Calculated properties

PBE+D3(BJ) gives PCl5 (phosphorus(V) chloride) (#14) (remark: without LO-TO splitting) a maximum zone-center phonon frequency (no LO-TO splitting) of 565 1/cm.

MACE-MPA-0 (machine-learned potential) predicts that AlAs6Ga4In (#156) (remark: without LO-TO splitting) has a maximum zone-center phonon frequency (no LO-TO splitting) of 335 1/cm.

r2SCAN gives AlIn2P2Sb (#44) (remark: without LO-TO splitting) a maximum zone-center phonon frequency (no LO-TO splitting) of 373 1/cm.

PET-MAD-S 1.6 (machine-learned potential) predicts that hexagonal-diamond germanium (+1.2% isotropic strain within the (0001) plane) (remark: without LO-TO splitting) has a maximum zone-center phonon frequency (no LO-TO splitting) of 286 1/cm. Experimentally, unstrained Ge (4-layer polytype, P63/mmc) has a highest zone-centre phonon of 299 cm⁻¹ (powder, Raman).

PET-OMat-S (machine-learned potential) predicts that rock-salt TiC (Fm-3m) (remark: without LO-TO splitting) has a maximum zone-center phonon frequency (no LO-TO splitting) of 467 1/cm.

PBE predicts that rock-salt TiN (Fm-3m) (remark: without LO-TO splitting) has a maximum zone-center phonon frequency (no LO-TO splitting) of 508 1/cm.

MACE-MPA-0+D3(BJ) (machine-learned potential) gives a nanosheet of BiSbTe3 (biaxial strain ε_∥ = -1%) (remark: without LO-TO splitting) a maximum zone-center phonon frequency (no LO-TO splitting) of 185 1/cm.

PBE gives Ba3Sb (#225) (remark: without LO-TO splitting) a maximum zone-center phonon frequency (no LO-TO splitting) of 78 1/cm.

PBEsol gives K3ClI2 (P-3m1) (+2.4% biaxial strain in the (11-20) plane) (remark: without LO-TO splitting) a maximum zone-center phonon frequency (no LO-TO splitting) of 148 1/cm.

PBE predicts that Li2PbSn (P4/mmm) (+1.5% uniaxial strain along [110]) (remark: without LO-TO splitting) has a maximum zone-center phonon frequency (no LO-TO splitting) of 276 1/cm.

PET-OMat-S (machine-learned potential) predicts that MgGeN2 (magnesium germanium nitride) (#156) (remark: without LO-TO splitting) has a maximum zone-center phonon frequency (no LO-TO splitting) of 787 1/cm.

MACE-MPA-0 (machine-learned potential) gives HgN2Zr (#166) (remark: without LO-TO splitting) a maximum zone-center phonon frequency (no LO-TO splitting) of 527 1/cm.

GFN1-xTB (tight binding) predicts that AlAsGa2P2 (#156) (remark: without LO-TO splitting) has a maximum zone-center phonon frequency (no LO-TO splitting) of 366 1/cm.

SevenNet-0 (machine-learned potential) gives KYF4 (potassium yttrium tetrafluoride) (#166) (remark: without LO-TO splitting) a maximum zone-center phonon frequency (no LO-TO splitting) of 427 1/cm.

PBEsol predicts that C2SiTa (#160) (remark: without LO-TO splitting) has a maximum zone-center phonon frequency (no LO-TO splitting) of 720 1/cm.

PET-OMAD-S+D3(BJ) (machine-learned potential) predicts that Cd2Mg2SeTe3 (#42) (remark: without LO-TO splitting) has a maximum zone-center phonon frequency (no LO-TO splitting) of 284 1/cm.